## O3SnTi (P-31c)
HSE06 hybrid DFT results
calculated band gap Eg: 2.1 eV
expt.: O3SnTi (R-3): band gap 1.82 eV (powder, diffuse reflectance)

## GaLaO5Sn (Pbam)
HSE06 hybrid DFT results
calculated band gap Eg: 4.4 eV